Calculated properties

1. monoclinic Ti2C (C2/m), boron atom occupying a carbon lattice site, 1 in 12: MACE-MPA-0 (machine-learned potential) energy of substitution 1.26 eV
2. (110) tetragonal GeS2 surface (I-42d), 9.8 Å film: DFT-HSE06 theoretical min. direct gap 3.086 eV
3. monoclinic Hf2ZrTiN4 (P2/m), neutral titanium-site vacancy, 32-atom cell, from the pure elements: DFT-r2SCAN (remark: doubtful: it includes the strain energy of another functional's geometry) formation energy 1.85 eV
4. (110) orthorhombic GeSi3 surface (Pmma), 6.9 Å film, hydrogen-capped: HSE06@PBE electron affinity (EA) 3.26 eV
5. orthorhombic Y3In3GaAlN8 (C222): DFT-PBEsol m_e* 0.17 m_0
6. tetragonal CsKAgBiI2Br4 (I-4m2): DFT-PBEsol (remark: doubtful: the cell and its end members may not have kept one structure) ΔE_mix vs. F-43m CsKAgBiBr6 and F-43m CsKAgBiI6 4.551 meV per atom
7. NbMoS4, Bi substituting for Mo in a sheet, under -1% of biaxial strain in its plane, 25% Bi: GFN1-xTB (tight binding) density of states N(E) averaged over approximately E_F ± 0.4 eV 0.434 states/eV per atom
8. trigonal CdZn5S3Se3 (P3m1): DFT (LDA) formation energy -0.72 eV per atom
9. WMoSi4 (P2), Re substituting for W (site 2 of 2), 1 in 6: DFT-PBE (remark: doubtful: it includes the strain energy of another functional's geometry) energy of substitution 0.61 eV
10. orthorhombic Al2SnO5 (Cmcm): SevenNet-0 (machine-learned potential) atomic volume 11.3 A^3/atom
11. B4AlNSb4 (Cm), neutral Al-on-B antisite (site 3 of 4), 30-atom cell, from the pure elements: DFT-r2SCAN formation energy 1.16 eV
12. cubic Sc2MnSe4 (Fd-3m), neutral manganese-site vacancy, 28-atom cell, from the pure elements: SevenNet-l3i5 (machine-learned potential) formation energy 1.46 eV
13. In2GeSiO7 (Cm): SevenNet-l3i5 (machine-learned potential) formation energy -1.94 eV per atom
14. alpha-GeSe (Pnma), sheet, 2 layers: DFT-r2SCAN electron affinity (EA) 3.49 eV [experimental value: GeSe (Pnma): electron affinity 4.27 eV (ionisation energy less the band gap)]
15. ZrTi3Si3Ge (Pm): DFT-r2SCAN density of states N(E) averaged over approximately E_F ± 0.4 eV 0.351 states/eV per atom
16. tetragonal ZrO2 (P4_2/nmc), titanium atom occupying a zirconium lattice site, 1 in 8: DFT-PBEsol (remark: doubtful: the cells may differ in a second way, such as a distortion that only some of them made, so their differences needn't come from the stated change) a 3.588 Å, lattice constant c 5.076 Å
17. Pb3I5Cl, sheet: HSEsol (remark: doubtful) electron affinity (EA) 3.70 eV
18. hexagonal Hf2S (P6_3/mmc), zirconium atom occupying a hafnium lattice site, under -0.8% of biaxial strain in the (0001) plane, 25% Zr: DFT-PBE density of states N(E) averaged over approximately E_F ± 0.4 eV 0.465 states/eV per atom
19. SrMgAlTaO6 (F-43m): DFT-PBE (remark: doubtful: the cell and its end members may not have kept one structure) ΔE_mix vs. Fm-3m Sr2AlTaO6 and Fm-3m Mg2AlTaO6 9.850 meV per atom
20. stishovite (SiO2) (P42/mnm), (100) surface, 8.4 Å film: RPBE theoretical min. direct gap 4.378 eV [experimental value: bulk SiO2 (P42/mnm): optical gap 8.75 eV (single crystal, 290 K, optical absorption threshold)]
21. PbI2 (P63mc), sheet, 3 layers: PBE+D3(BJ) average distance from each atom to its closest neighbor 3.241 Å, height difference Δz between the highest and lowest atoms 17.80 Å, average layer-to-layer distance 6.999 Å
22. (11-20) trigonal In3As2Sb surface (P3m1), 8.8 Å film: PBE+D3 electron affinity (EA) 3.86 eV
23. tetragonal Li5Cl4Br (I4/mmm): PBE0@PBE theoretical max. energy gap near E_F 7.837 eV, theoretical highest occupied to lowest unoccupied eigenvalue gap 7.837 eV
24. PbSbO2Cl (Cmcm), Ga substituting for Pb, 1 in 6: DFT-PBE cell spin magnetic moment 1 Bohr magnetons, maximum spin magnetic moment on a single atom 0.183 Bohr magnetons
25. (10-10) rhombohedral InAlN2 surface (R-3m), 5.4 Å film: DFT-HSE06 (remark: doubtful: the step to a band edge, which was taken from another method's bands, may not hold here) work function φ 4.34 eV
26. trigonal GaAl5N6 (P3m1): PBE+D3 theoretical max. energy gap near E_F 3.429 eV, theoretical highest occupied to lowest unoccupied eigenvalue gap 3.429 eV
27. (110) 3C-SiC surface (F-43m), 9.3 Å film, hydrogen-capped: PBE0@PBE theoretical min. direct gap 3.612 eV [experimental value: bulk SiC (3C, F-43m): smallest direct gap 6.0 eV (298 K)]
28. Sn2PbS3 (P-3m1), (10-10) surface, 7.2 Å film: PET-MAD-S 1.6 (machine-learned potential) surface energy 0.25 J m⁻²
29. monoclinic HfTa4C5 (C2/m), neutral carbon-site vacancy (next to 6 Ta), 30-atom cell: DFT-PBEsol density of states N(E) averaged over approximately E_F ± 0.4 eV 0.296 states/eV per atom
30. Bi3SbTe6, neutral tellurium-site vacancy (site 5 of 6) in a sheet, 20-atom cell: DFT-PBE (remark: doubtful) electron affinity (EA) 4.35 eV
31. Sn2SiGeO8 (C2): DFT-PBEsol formation energy -1.78 eV per atom
32. hexagonal AgC (P6_3/mmc): DFT-PBEsol density of states N(E) averaged over approximately E_F ± 0.4 eV 0.309 states/eV per atom